Crystal & Space group & Case & Method & Remark & Result & observed \\
\hline
Nb2W2O11 (niobium tungsten oxide) & R-3m & 2D sheet, 1-layer slab & HSEsol & - & theoretical lowest direct band-gap energy E_dir 3.778 eV & - \\
Ba3GeO & Pnma & (001) surface, 3.7 Å film & DFT-PBEsol & - & IP 2.3 eV & - \\
Si2GeSn & R-3m & cobalt on the silicon site (Co_Si) (next to 3 Ge and 1 Sn), on 1 of 16 sublattice sites & DFT-HSE06 & - & density of states within about 0.4 eV of the Fermi energy 0.113 states/eV per atom & - \\
Fe3Co4 intermetallic & R3m & neutral vacancy on the cobalt sublattice (V_Co) (next to 2 Co and 6 Fe), cell size N_atoms = 28 & DFT-r2SCAN & - & density of states within about 0.4 eV of the Fermi energy 0.648 states/eV per atom; spin polarization around the Fermi energy -60.55 %; total spin magnetic moment of the cell 61.19 μB; largest on-site spin moment 2.923 μB & - \\
PbSnSe2 & Cmmm & - & HISS & - & theoretical band gap E_g 0.2 eV & - \\
SrCa2LaIr intermetallic & P2/m & iron on the iridium site (Fe_Ir), on 1 of 6 sublattice sites & r2SCAN+rVV10 & doubtful & total spin magnetic moment of the cell 3.193 μB & - \\
MnGaAl intermetallic & Amm2 & molybdenum on the manganese site (Mo_Mn), on 1 of 12 sublattice sites & DFT-r2SCAN & - & a-axis lattice constant 4.329 angstrom; length of lattice vector b 5.292 angstrom; lattice constant c 8.656 angstrom; average distance from the dopant site to its 10 nearest neighbors 2.602 angstrom; volume change per atom 1.771 % & - \\
monoclinic Pt3Si(010) slab & - & slab thickness = 7.8 Å & DFT-PBEsol & - & density of states within about 0.2 eV of the Fermi energy 0.599 states/eV per atom & - \\
Au5Cu3 intermetallic & P4/mmm & (110) facet, slab thickness = 4.0 Å & DFT-PBEsol & - & work function 5.2 eV & - \\
RbAgH2Br4 & I222 & oxygen on the bromine site (O_Br), on 1 of 16 sublattice sites & DFT-PBEsol & - & theoretical largest spacing between adjacent energy levels near the Fermi level 2.570 eV; theoretical gap between the highest occupied and lowest unoccupied levels 0.292 eV & - \\
Pt2AuAg8 & C2/m & (100) surface, 21.0 Å film & v2-sregTM & - & work function 4.9 eV & - \\
Li2BeSiTe4 & I-4 & magnesium on the beryllium site (Mg_Be), on 1 of 4 sublattice sites & mBJ & - & theoretical largest spacing between adjacent energy levels near the Fermi level 2.040 eV; theoretical gap between the highest occupied and lowest unoccupied levels 2.040 eV & - \\
ZnN6 & C2 & - & TPSS & doubtful: it includes the strain energy of another functional's geometry & E_f 0.5 eV/atom & ZnN6 (phase not stated): formation enthalpy = 52 kcal/mol (298.15 K) \\
SrCaSn & F-43m & (110) surface, 16.3 Å film & PET-OMAD-S (machine-learned potential) & - & γ_surf 0.5 J/m^2 & - \\
RuCo3 intermetallic & P-6m2 & (11-20) facet, slab thickness = 7.7 Å & optPBE-vdW & - & work function 4.6 eV & - \\
AgAl intermetallic & P2_1/m & - & DFT-PBEsol & - & mean atomic volume 17 A^3/atom & AgAl (R-3m): volume = 17.18 Å³/atom (diffraction) \\
NiWO4 (nickel tungsten oxide) & C2/m & - & DFT-PBEsol & - & E_f -1.7 eV/atom & NiWO4 (P2/c): formation enthalpy = -1128 kJ/mol (298 K) \\
Mo2Ir5Pt intermetallic & Amm2 & - & PBEsol+DMFT & - & maximum PM-phase persistent d-shell moment 0.099 μB; largest equal-time local magnetic moment of any d shell 1.764 μB & - \\
Hf4Ti4NiPd3 intermetallic & Pm & - & DFT-HSE06 & - & density of states within about 0.4 eV of the Fermi energy 0.575 states/eV per atom & - \\
SrTa4O11 (strontium tantalum oxide) & P6_322 & scandium on the tantalum site (Sc_Ta) (site 1 of 2), on 1 of 8 sublattice sites & DSH & - & theoretical largest spacing between adjacent energy levels near the Fermi level 4.410 eV; theoretical gap between the highest occupied and lowest unoccupied levels 1.482 eV; total spin magnetic moment of the cell 2 μB; largest on-site spin moment 0.602 μB & - \\
In6Ga2TeSe7 & - & 2D sheet & HISS & doubtful & electron affinity 3.9 eV & - \\
Fe8Si (iron silicide) & I4/mmm & - & DFT-HSE06 & doubtful: it includes the strain energy of another functional's geometry & E_f 0.4 eV/atom & - \\
Mg12AuIn3 intermetallic & P4/mmm & lead on the indium site (Pb_In) (site 1 of 2), on 1 of 6 sublattice sites & DFT-PBEsol & - & density of states within about 0.4 eV of the Fermi energy 0.418 states/eV per atom & - \\
FeB2 (iron boride) & - & (10-10)-oriented slab, ~10 Å thick & r2SCAN+SOC & - & magnetic moment 0.2 Bohr magnetons per atom & - \\